- SrMgZn2 (space group R-3m): DFT-PBEsol density of states within about 0.2 eV of the Fermi energy 0.580 states/eV per atom, Fermi velocity averaged over the Fermi surface 5.460 10⁵ m/s, G_H 17.13 GPa, isotropic Young's modulus in the Voigt–Reuss–Hill (VRH) scheme 44.38 GPa, elastic stiffness constant C11 79.80 GPa, elastic stiffness constant C12 30.32 GPa
- PbCO2Cl (space group C2/m, No. 12), +1% biaxial strain parallel to (010): DFT-r2SCAN a-axis lattice constant 5.990 Å, cell length b 5.876 Å, cell length c 9.568 Å, calculated density 5.681 g/cm³, mean nearest-neighbour distance 1.849 Å, shortest bond length from Pb to its first coordination sphere 2.495 Å [observed: PbCO2Cl (C2/m): a = 5.941, b = 5.871, c = 9.421 Å (powder X-ray diffraction, on the paper's own axes)]
- Zn3BeS4 (space group P-43m, No. 215): DFT-PBEsol formation energy -0.88 eV atom⁻¹
- CuCs3F6 (space group P-1, No. 2), at a pressure of 2 GPa: DFT-PBEsol maximum local spin moment 1.115 μ_B